{"compound": "Ta3Mn3YGe6", "space_group": "No. 183", "method": "AM05", "net magnetic moment μ [μB per atom]": 0.47}
{"compound": "stannite CZGS", "space_group": "No. 121", "system": "lattice fixed to that of Cu2ZnSnS4", "method": "DFT-PBEsol", "calculated E_gap [eV]": 0.15, "measured": "unstrained Cu2ZnGeS4 (stannite, I-42m): band gap 2.25 eV (300 K, direct)"}
{"compound": "TaMg2ScO6", "space_group": "No. 225", "method": "DFT-PBE", "electron effective mass [m0]": 0.27}
{"compound": "PbBaZr2O6", "space_group": "P4/mmm", "system": "+2% uniaxial strain along [100]", "method": "DFT-PBEsol", "calculated E_gap [eV]": 3.22}
{"compound": "HfTiAg", "space_group": "I4mm", "system": "+1% biaxial strain in the (100) plane", "method": "DFT-r2SCAN", "calculated E_gap [eV]": 0.00}
{"compound": "sodalite-type tetracalcium trialuminate", "method": "HSE06@PBE", "calculated direct gap Eg,dir [eV]": 5.494}
{"compound": "VCrS4", "space_group": "No. 10", "method": "PBE+D3(BJ)", "near-Fermi-level density of states (DOS, window half-width ≈ 0.2 eV) [states/eV per atom]": 0.555, "spin polarisation near the Fermi level [%]": -8.54, "largest atomic spin magnetic moment [Bohr magnetons]": 1.936}
{"compound": "MnCuRb2F6", "space_group": "No. 225", "method": "PBE+U", "unit-cell edge length a [Å]": 8.440}
{"compound": "SnPdNiAu", "space_group": "No. 156", "method": "PBE+SOC", "near-Fermi-level density of states (DOS, window half-width ≈ 0.2 eV) [states/eV per atom]": 0.518, "average vF [10⁵ m/s]": 4.497}
{"compound": "Al4P3As", "space_group": "No. 25", "method": "DFT (LDA)", "bulk elastic modulus [GPa]": 86}
{"compound": "L12 Fe3Pt", "space_group": "Pm-3m", "system": "at 3 GPa", "method": "PET-OMat-S (machine-learned potential)", "average volume per atom [Å³/atom]": 12.8, "measured": "Fe3Pt (Pm-3m) at ambient pressure: volume 14.49 Å³/atom (diffraction)"}
{"compound": "K2MnF6", "space_group": "Fm-3m", "method": "DFT-HSE06", "net magnetic moment μ [μB per atom]": 0.33}
{"compound": "Ti4NbN5", "space_group": "R-3m", "system": "on the lattice of Hf4NbN5", "method": "DFT-r2SCAN", "⟨dNN⟩ [Å]": 2.235, "average distance from the Ti site to its 6 nearest neighbors [Å]": 2.235}
{"compound": "NbMo", "space_group": "Pm-3m", "method": "DFT-PBEsol", "polycrystalline longitudinal sound velocity [km s⁻¹]": 6.031, "transverse elastic wave velocity in the polycrystal [km s⁻¹]": 3.039, "elastic-constant Debye temperature TD [K]": 400.4, "measured": "Nb0.5Mo0.5 (alloy, bcc, Im-3m): Debye temperature 380 K (calorimetric)"}
{"compound": "InAgLa6", "space_group": "No. 187", "method": "PBE+U", "near-Fermi-level density of states (DOS, window half-width ≈ 0.2 eV) [states/eV per atom]": 1.223}
{"compound": "MgBaC2O6", "space_group": "No. 166", "method": "DFT-PBE", "lowest zone-center optical phonon frequency (negative if imaginary) [cm-1]": -91.11, "mean electronic dielectric constant ε∞": 2.778, "long-wavelength refractive index n∞ averaged over polarisation directions": 1.667, "ne − no": -0.196, "measured": "refractive index 1.519 (at 589 nm, along c, 298 K, immersion)"}